DFT results

At the HSE12s level, SnZn4SSe4 [R3m] shows an electron effective mass of 0.82 m_e.

According to DFT-LDA, Pb3SnO6 [#148] has an electron effective mass of 2.10 m_e.

According to DFT (PBEsol), BaZrS3 (barium zirconium sulfide) [#65] has a lowest zone-center optical phonon frequency (negative if imaginary) of 34.56 cm^-1.

According to MS1, B20 chromium monosilicide has a density of states N(E) averaged over approximately E_F ± 0.2 eV of 0.883 states/eV per atom.

According to r²SCAN+D3(BJ), Se4O9 [#148] has a computed min. direct gap of 2.079 eV.

According to DFT (PBEsol), Mg4PtZnGe2 [P-6m2] has an enthalpy of formation of -0.26 eV per atom.

At the DFT (r2SCAN) level, Sc2PdAu3 [P4mm] shows a lowest zone-center optical phonon frequency (negative if imaginary) of 66.02 cm^-1.

According to MACE-MPA-0 (machine-learned potential), LaSe2 [Immm] (+0.75% biaxial strain in the (010) plane) has an E_strain of 0.686 meV per atom and an average in-plane stress (tensile positive) of 0.500 GPa.

At the DFT (PBEsol) level, CaPd3Au2 [#191] shows a density of states N(E) averaged over approximately E_F ± 0.2 eV of 0.498 states/eV per atom, a Voigt–Reuss–Hill shear modulus of 52.70 GPa, an E_VRH of 139.3 GPa, a C11 of 188.4 GPa, a C12 of 92.18 GPa and a C13 of 87.98 GPa.

At the PBEsol on HSE06 bands + SOC level, ScInAl2N4 [#166] (remark: doubtful) shows a directionally averaged hole mobility at 300 K of 107.5 cm²/Vs, a μ_h (∥ c, 300 K) of 217.6 cm²/Vs and a p-type carrier mobility at 300 K, perpendicular to the plane of applied strain of 217.6 cm²/Vs.

According to hybrid DFT (HSE06), Mg2GaSn [#139] has a bulk modulus of 48 GPa.

According to r²SCAN+SOC, Cs2SnZn2Te4 [#12] has an enthalpy of formation of -0.77 eV per atom.

At the GFN1-xTB (tight binding) level, Ga2Al2P3Sb [#38] shows a lowest zone-center optical phonon frequency (negative if imaginary) of 30.99 cm^-1.

According to PET-OMat-S (machine-learned potential), Mg3HfPd4 [P4/mmm] has a C44 of 50.45 GPa and a Poisson's ratio (Voigt–Reuss–Hill average) of 0.397.

According to DFT (r2SCAN), CaMgC4 [#65] has a lowest zone-center optical phonon frequency (negative if imaginary) of -139.3 cm^-1, an average ε_∞ of 3.639 and a polarization-averaged long-wavelength refractive index of 1.908.

According to DFT (r2SCAN), MoNi [#123] (lattice parameters set to MoIr values) (remark: doubtful: the cells may be in different spin or electronic states, so their differences needn't come from the stated change; without LO-TO splitting) has a highest-frequency Γ mode without LO–TO splitting of 176 cm^-1.

At the DFT (r2SCAN) level, YBiO2Se [#107] shows an average volume per atom of 18.0 Å³ per atom.

According to PET-OMat-S (machine-learned potential), FeGa2Al6 [#189] has an enthalpy of formation of -0.12 eV per atom.

At the r²SCAN-L level, InAlSn2 [#123] (remark: doubtful) shows an avg. Fermi velocity v_F of 10.25 10⁵ m/s.

According to DFT (r2SCAN), MgCo6P4 [#187] has a phonon contribution to the basal-plane electrical resistivity at 300 K of 68.98 μΩ-cm, a c-axis resistivity due to electron-phonon scattering at 300 K of 54.85 μΩ-cm, an electron-phonon coupling parameter of 0.360 and a mean free path of electrons at 300 K of 3.226 nm.

At the DFT (PBEsol) level, AgGaSe2O8 [C2/m] (-1% biaxial strain in the (001) plane) (remark: doubtful) shows an average ε_∞ of 3.791 and a polarization-averaged long-wavelength refractive index of 1.947.

According to DFT (PBEsol), InGaPSb [#25] has a lowest zone-center optical phonon frequency (negative if imaginary) of 28.76 cm^-1.

According to DFT (r2SCAN), Pb2CdTeO6 [#225] has an electron effective mass of 0.36 m_e.

At the PBEsol+D3(BJ) level, chalcopyrite zinc germanium arsenide [#122] shows an average volume per atom of 21.7 Å³ per atom. When it is measured, the volume is 22.40 Å³/atom (diffraction).